DFT results

compound; space group; system; functional; remark; result; lab value
BaSrCa2N2Cl2; R3m; Te substituting for Cl (next to 3 Ca and 3 Sr), 1 in 8; DFT (PBE); -; "unit-cell edge length a 3.857 Å; lattice parameter c 42.59 Å; mean dopant–neighbour distance over the 6 closest atoms 3.131 Å; relative variation of the volume per atom 2.367 %"; -
InGaScAlO6; Cm; -; DFT (PBE); -; enthalpy of formation -2.48 eV atom⁻¹; -
GaAlNP; R3m; -; DFT (PBE); -; elastic stiffness coefficient c44 51.71 GPa; -
SnCuO2; P4mm; freestanding sheet, layer count 1; DFT-LDA; doubtful; DOS near EF (about ±0.2 eV) 0.251 states/eV per atom; -
Rh3Te2; Cmcm; -; PET-OMat-S (machine-learned potential); -; cell volume per atom 18.3 Å³/atom; volume 17.70 Å³/atom (diffraction)
InSb-I(110) surface; -; 11.4 Å slab; DFT (PBE); -; E_vac − E_VBM 4.44 eV; ionisation energy 4.84 eV (single crystal, (110) face, 1x1 surface)
ordered Hf0.5Ti0.5WO4(010) surface; Cmmm; 10.3 Å slab; r2SCAN meta-GGA; -; work function φ 4.72 eV; -
ordered In0.5Ga0.5AlO3; Cm; -; MACE-MPA-0 (machine-learned potential); -; "polycrystalline shear modulus in the Voigt-Reuss-Hill approximation 70.76 GPa; VRH Young's modulus 183.4 GPa; Poisson's ratio (Voigt–Reuss–Hill average) 0.296; polycrystalline longitudinal sound velocity 7.007 km s⁻¹; transverse acoustic velocity vT in polycrystalline form 3.772 km s⁻¹; Debye temperature from elastic constants 560.9 K"; -